Q: What does MACE-MPA-0 (machine-learned potential) give for orthorhombic Cu-Ag-Ga compound Cu4AgGa (space group Cmmm)?
A: The average volume per atom is 13.6 Å^3/atom.

Task: estimate the SevenNet-l3i5 (machine-learned potential) result for UBi (space group Fm-3m).
Answer: average volume per atom 32.2 Å^3/atom
As measured, it has a volume of 32.22 Å³/atom (diffraction).

Q: What does MACE-MPA-0+D3(BJ) (machine-learned potential) give for cubic tin arsenide (Sn3As4) (space group P-43m) (at p = 3 GPa)?
A: The average volume per atom is 26.1 Å^3/atom.

Q: What does HSE06 hybrid DFT give for orthorhombic K2TlPO4 (space group Imm2)?
A: The average volume per atom is 17.7 Å^3/atom.

Q: What does r2SCAN meta-GGA give for tetragonal gold silver antimonide (Au2AgSb) (space group P4/mmm)?
A: The average volume per atom is 19.6 Å^3/atom.

Task: estimate the DFT (PBEsol) result for tetragonal Y-Ag-Cd compound Y2AgCd (space group P4/mmm).
Answer: average volume per atom 24.0 Å^3/atom

Q: What does PET-OMAD-S (machine-learned potential) give for tetragonal cesium rubidium rhenium oxide (CsRb2ReO4) (space group I-4) (-2.4% [110] uniaxial strain)?
A: The average volume per atom is 21.4 Å^3/atom.

Task: estimate the PET-OMat-S (machine-learned potential) result for trigonal InGa3SbAs3 (space group P3m1).
Answer: average volume per atom 26.8 Å^3/atom

Task: estimate the PET-OMat-S (machine-learned potential) result for monoclinic Rh-Co-Ni compound RhCo2Ni8 (space group C2/m).
Answer: average volume per atom 11.1 Å^3/atom

Q: What does HSE06+D3 give for C5H6N2O4 (space group P-1) (at 1.5 GPa)?
A: The average volume per atom is 8.7 Å^3/atom.
Experiment gives C5H6N2O4 (P-1) at ambient pressure a volume of 9.88 Å³/atom (293 K, diffraction).

Task: estimate the r2SCAN meta-GGA result for monoclinic Cd2Hg2S3Se (space group Pm).
Answer: average volume per atom 26.6 Å^3/atom

Q: What does r2SCAN meta-GGA give for L12 UIn3?
A: The average volume per atom is 24.8 Å^3/atom.
In experiments on it, the volume is 24.35 Å³/atom (diffraction).

Task: estimate the vdW-DF-cx result for rhombohedral tin selenide (SnSe2) (space group R-3m) (+2% [11-20] uniaxial strain).
Answer: average volume per atom 27.6 Å^3/atom
Measurements on unstrained SnSe2 (P-3m1) find a volume of 25.74 Å³/atom (diffraction).

Task: estimate the r2SCAN meta-GGA result for Fe2InSi (space group P4/mmm) (spins alternating (110) planes).
Answer: average volume per atom 13.5 Å^3/atom

Task: estimate the r2SCAN meta-GGA result for cubic Hf-Ru-Rh-In compound HfRuRhIn (space group F-43m).
Answer: average volume per atom 16.5 Å^3/atom

Task: estimate the DFT (PBEsol) result for CsMg3ZnBiAs2 (space group Pmm2).
Answer: average volume per atom 27.6 Å^3/atom

Task: estimate the r2SCAN meta-GGA result for tetragonal francium copper chloride (Fr2CuCl5) (space group P4/mmm) (+0.75% (001) biaxial strain).
Answer: average volume per atom 34.7 Å^3/atom

Task: estimate the PET-OMAD-S (machine-learned potential) result for rhombohedral cadmium zinc telluride (Cd2Zn5Te7) (space group R3m) (-0.5% (0001) biaxial strain).
Answer: average volume per atom 29.5 Å^3/atom

Q: What does rev-vdW-DF2 give for rhombohedral MgSnSi2O6 (space group R-3)?
A: The average volume per atom is 12.6 Å^3/atom.

Task: estimate the r2SCAN meta-GGA result for hexagonal zirconium chromium arsenide (Zr6CrAs2) (space group P-62m) (at p = 15 GPa).
Answer: average volume per atom 17.8 Å^3/atom

Task: estimate the rev-vdW-DF2 result for hexagonal tin zinc sulfide (SnZnS2) (space group P6_3mc).
Answer: average volume per atom 25.1 Å^3/atom

Task: estimate the r2SCAN meta-GGA result for rhombohedral Ga4AlN2As3 (space group R3m) (-1% [1-100] uniaxial strain).
Answer: average volume per atom 17.6 Å^3/atom

Q: What does r2SCAN meta-GGA give for hexagonal hafnium indium phosphide (Hf2InP) (space group P6_3/mmc)?
A: The average volume per atom is 20.5 Å^3/atom.

Task: estimate the r2SCAN meta-GGA result for CoAgNi5 (space group R3m).
Answer: average volume per atom 11.6 Å^3/atom

Q: What does PET-OMat-S (machine-learned potential) give for monoclinic Ag-Cu-In compound Ag4CuIn3 (space group P2/m)?
A: The average volume per atom is 19.4 Å^3/atom.

Task: estimate the r2SCAN meta-GGA result for monoclinic Cr-Mo compound Cr4Mo3 (space group C2/m) (+0.75% (001) biaxial strain).
Answer: average volume per atom 13.4 Å^3/atom

Q: What does r2SCAN+rVV10 give for orthorhombic Rh-Ni-Al compound Rh5NiAl6 (space group Cmmm)?
A: The average volume per atom is 12.9 Å^3/atom.

Q: What does vdW-DF2 give for Mn2B (space group I4/mcm) (+3% biaxial strain in the (001) plane)?
A: The average volume per atom is 9.5 Å^3/atom.
In experiments on unstrained Mn2B (I4/mcm), the volume is 9.29 Å³/atom (diffraction).

Task: estimate the DFT-LDA result for Mn3AlB4 (space group Pmmm) (+2% biaxial strain in the (001) plane).
Answer: average volume per atom 8.3 Å^3/atom

Task: estimate the r2SCAN meta-GGA result for monoclinic Ba2YInAg2S2Se4 (space group C2/m).
Answer: average volume per atom 25.8 Å^3/atom

Task: estimate the HSE06 hybrid DFT result for orthorhombic CdZn4S2Se3 (space group Imm2) (-2% (100) biaxial strain).
Answer: average volume per atom 22.4 Å^3/atom

Task: estimate the rVV10 result for monoclinic C5H5ClIN (space group P2_1/m) (-0.75% [001] uniaxial strain).
Answer: average volume per atom 13.8 Å^3/atom
In experiments on unstrained C5H5ClIN (P21/m), the volume is 14.63 Å³/atom (295 K, diffraction).